Calculated properties

In2Sc5TiAg4 in I4/mmm was studied in HISS, where its mean atomic volume equals 20.8 Å³/atom.
WNbRuCu in P2/m was studied in PBEsol, where its mean atomic volume equals 14.5 Å³/atom.
rocksalt tin selenide was studied in BEEF-vdW, where its mean atomic volume equals 28.7 Å³/atom. In the lab, it shows a volume of 27.27 Å³/atom (diffraction).
Within MACE-MPA-0 (machine-learned potential), K3Ta2BiO9 in P-3m1 (+1.5% biaxial strain in the (0001) plane) is found to have a mean atomic volume of 14.1 Å³/atom.
Sr3Ti2ZrO9 in P-3m1 (+1.2% biaxial strain in the (0001) plane) was studied in PBEsol, where its mean atomic volume equals 12.7 Å³/atom.
TiAu2Sn in P4/mmm was studied in HSE06, where its mean atomic volume equals 18.2 Å³/atom.
NiY2SiO6 in R-3 was studied in PET-OMat-S (machine-learned potential), where its mean atomic volume equals 10.6 Å³/atom.
Within PBEsol, LaNiSi in I41md is found to have a mean atomic volume of 19.7 Å³/atom.
Within PBEsol+D3(BJ), SrSiSO6 in P312 is found to have a mean atomic volume of 10.9 Å³/atom.
Within r2SCAN, Ca2AuIn3 in Cm is found to have a mean atomic volume of 25.5 Å³/atom.
La2ZnHfO6 in R-3 was studied in PBEsol+U, where its mean atomic volume equals 12.6 Å³/atom.
Within PBEsol, Ga2AlPSb2 in P3m1 (biaxially strained by +2% in the (10-10) plane) is found to have a mean atomic volume of 26.6 Å³/atom.
Within BEEF-vdW, AuNa2Ag in I-4m2 is found to have a mean atomic volume of 21.9 Å³/atom.
HgIn2TeSe3 in Cm was studied in PBEsol, where its mean atomic volume equals 30.0 Å³/atom.
CdSrMgMoO6 in F-43m was studied in r2SCAN, where its mean atomic volume equals 12.0 Å³/atom.
VMoPt4 in Pmmm was studied in r2SCAN+rVV10, where its mean atomic volume equals 14.6 Å³/atom.
Within PBEsol, ZrTa2Pd3Zn6 in Imm2 is found to have a mean atomic volume of 15.1 Å³/atom.
CsKOsO4 in I-4 was studied in SCAN+rVV10, where its mean atomic volume equals 24.8 Å³/atom.
Within HSE06, HfZrCo2Zn in Imm2 (+2.25% strain applied along the [010] axis) is found to have a mean atomic volume of 15.5 Å³/atom.
Within PBEsol, yttrium diboride in I4/mmm is found to have a mean atomic volume of 15.0 Å³/atom. In the lab, YB2 (P6/mmm) shows a volume of 11.98 Å³/atom (diffraction).
Within PET-OMAD-S (machine-learned potential), PbGe8Si3 in P3m1 is found to have a mean atomic volume of 23.3 Å³/atom.
Hf5Ta in P-62m was studied in PET-OMat-S (machine-learned potential), where its mean atomic volume equals 21.7 Å³/atom.
Within PBEsol, AlBN2 in Pmc21 (biaxially strained by +0.5% in the (001) plane) is found to have a mean atomic volume of 8.1 Å³/atom.
In3GaSe3S in Cm (+1% strain applied along the [001] axis) was studied in r2SCAN+D3(BJ), where its mean atomic volume equals 27.7 Å³/atom.
α-quartz germanium dioxide (+0.8% strain applied along the [1-100] axis) was studied in MACE-MPA-0+D3(BJ) (machine-learned potential), where its mean atomic volume equals 13.8 Å³/atom. In the lab, unstrained GeO2 (P3221) shows a volume of 13.53 Å³/atom (diffraction).
Within rVV10, SnTi2Se6 in C2/m is found to have a mean atomic volume of 24.8 Å³/atom.
Within PBEsol, GeSi7 in I-42m is found to have a mean atomic volume of 20.3 Å³/atom.
BaSrLuAsO6 in F-43m was studied in HSE06, where its mean atomic volume equals 13.1 Å³/atom.
Within HSE06, SrMg2Sn2 in I4/mmm (+2.4% strain applied along the [110] axis) is found to have a mean atomic volume of 28.5 Å³/atom.
SrMgCo2Si2 in P-3m1 was studied in PET-OMat-S (machine-learned potential), where its mean atomic volume equals 17.4 Å³/atom.
SnGeSi2O8 in Immm was studied in LDA, where its mean atomic volume equals 9.1 Å³/atom.
Sc2Se2Te in Immm was studied in SevenNet-0 (machine-learned potential), where its mean atomic volume equals 27.4 Å³/atom.